With DFT (r2SCAN), we obtain for MgSO<sub>4</sub> [#63] a mass per unit volume of 3.055 g/cm³, a mean nearest-neighbour distance of 1.558 Å, an a-axis length of 5.171 Å, a cell parameter along the b axis of 7.875 Å, a c of 6.426 Å and an avg. distance from S to its 4 NNs of 1.473 Å. Experiment gives MgSO4 (Cmcm) a density of 2.93 g/cm³ and a = 5.169, b = 7.868, c = 6.467 Å (4 K, diffraction, on the paper's own axes).
Calculations on BaAgP [#187] with DFT (r2SCAN) yield a mass per unit volume of 5.841 g/cm³, a mean nearest-neighbour distance of 2.863 Å, an a-axis length of 4.460 Å, a c of 4.558 Å and a mean P-site bond distance (CN = 3) of 2.575 Å.
Calculations on CoPSe [#198] with DFT (r2SCAN) yield a mass per unit volume of 6.445 g/cm³, a mean nearest-neighbour distance of 2.281 Å, an a-axis length of 5.583 Å and an avg. distance from Se to its 4 NNs of 2.363 Å. As measured, CoPSe (pyrite type, high-pressure modification, Pa-3) has a density of 6.29 g/cm³ (298 K, X-ray density).
Calculations on Zr<sub>4</sub>AgAu<sub>3</sub>Zn<sub>4</sub> [#44] with DFT (r2SCAN) yield a mass per unit volume of 10.37 g/cm³, a mean nearest-neighbour distance of 2.729 Å, an a-axis length of 4.535 Å, a cell parameter along the b axis of 11.91 Å, a c of 7.861 Å and an avg. distance from Ag to its 11 NNs of 2.901 Å.
With DFT (r2SCAN), we obtain for SnSiGe2 [Pmn21] a mass per unit volume of 4.891 g/cm³, a mean nearest-neighbour distance of 2.457 Å, an a-axis length of 4.094 Å, a cell parameter along the b axis of 6.806 Å, a c of 7.117 Å and an avg. distance from Ge to its 4 NNs of 2.510 Å.
Calculations on CuInTeS [Cc] with DFT-PBEsol yield a mass per unit volume of 5.658 g/cm³, a mean nearest-neighbour distance of 2.405 Å, an a-axis length of 8.239 Å, a cell parameter along the b axis of 8.243 Å, a c of 7.144 Å and a lattice angle β of the conventional cell of 125.1 °.
With DFT (r2SCAN), we obtain for FePt<sub>2</sub>Ni [#123] a mass per unit volume of 15.48 g/cm³, a mean nearest-neighbour distance of 2.650 Å, an a-axis length of 3.860 Å, a c of 3.632 Å and a mean Fe-site bond distance (CN = 12) of 2.677 Å. In the lab, it shows a density of 15.39 g/cm³ (ferronickelplatinum, calculated from X-ray cell) and a = 3.871, c = 3.635 Å (ferronickelplatinum).
Calculations on Al<sub>8</sub>C<sub>2</sub>S<sub>7</sub>O [#8] with hybrid DFT (HSE06) yield a mass per unit volume of 2.380 g/cm³, a mean nearest-neighbour distance of 2.057 Å, an a-axis length of 9.978 Å, a cell parameter along the b axis of 6.676 Å, a c of 10.09 Å and a lattice angle β of the conventional cell of 94.45 °.
With DFT (r2SCAN), we obtain for TaTi<sub>2</sub>Mo<sub>3</sub>Al<sub>2</sub> [#5] a mass per unit volume of 8.089 g/cm³, a mean nearest-neighbour distance of 2.559 Å, an a-axis length of 7.058 Å, a cell parameter along the b axis of 7.087 Å, a c of 5.077 Å and a lattice angle β of the conventional cell of 90.56 °.
With DFT (r2SCAN), we obtain for Sr<sub>4</sub>PbS<sub>5</sub> [#139] a mass per unit volume of 4.349 g/cm³, a mean nearest-neighbour distance of 3.006 Å, an a-axis length of 4.263 Å, a c of 30.17 Å and a mean Pb-site bond distance (CN = 6) of 3.015 Å.
With DFT (r2SCAN), we obtain for Ta2NbNi [P4/mmm] a mass per unit volume of 13.21 g/cm³, a mean nearest-neighbour distance of 2.742 Å, an a-axis length of 3.252 Å, a c of 6.100 Å and a mean Nb-site bond distance (CN = 14) of 2.963 Å.
Calculations on Ta<sub>3</sub>Ti<sub>2</sub> [#139] with DFT (r2SCAN) yield a mass per unit volume of 12.05 g/cm³, a mean nearest-neighbour distance of 2.825 Å, an a-axis length of 3.322 Å, a c of 15.94 Å and a mean Ti-site bond distance (CN = 8) of 2.846 Å.
Calculations on AlB<sub>3</sub>N<sub>4</sub> [#215] (-1% uniaxial strain along [110]) with DFT (r2SCAN) yield a mass per unit volume of 3.452 g/cm³, a mean nearest-neighbour distance of 1.630 Å, a minimum first-shell distance around Al of 1.769 Å, a distance from Al to its farthest first-shell neighbor of 1.773 Å and a mean strain normal to the load axis of 0.176 %.
Calculations on Ag<sub>3</sub>AuSn [#8] with DFT (r2SCAN) yield a mass per unit volume of 11.46 g/cm³, a mean nearest-neighbour distance of 2.890 Å, an a-axis length of 9.087 Å, a cell parameter along the b axis of 4.290 Å, a c of 6.400 Å and a lattice angle β of the conventional cell of 132.1 °.
Calculations on SnPtS<sub>3</sub>Te [#8] with r2SCAN+D3(BJ) yield a mass per unit volume of 6.510 g/cm³, a mean nearest-neighbour distance of 2.550 Å and an avg. distance from Te to its 3 NNs of 2.604 Å.
Calculations on ordered In<sub>0.25</sub>Ga<sub>0.75</sub>P<sub>0.25</sub>Sb<sub>0.75</sub> [#25] with hybrid DFT (HSE06) yield a mass per unit volume of 5.337 g/cm³, a mean nearest-neighbour distance of 2.539 Å, an a-axis length of 4.303 Å, a cell parameter along the b axis of 8.564 Å, a c of 6.080 Å and an avg. distance from Sb to its 4 NNs of 2.678 Å.